According to r2SCAN, intermetallic PdSn3 (#64) (under biaxial strain of +2% in the (100) plane) has a lattice parameter a of 17.04 Å, a b-axis lattice constant of 6.639 Å, a lattice parameter c of 6.664 Å, a ρ_calc of 8.149 g/cm3, a mean nearest-neighbour distance of 2.844 Å and a shortest bond length from Pd to its first coordination sphere of 2.827 Å. When PdSn3 (Cmce) is measured, a = 17.147, b = 6.458, c = 6.488 Å (diffraction, on the paper's own axes).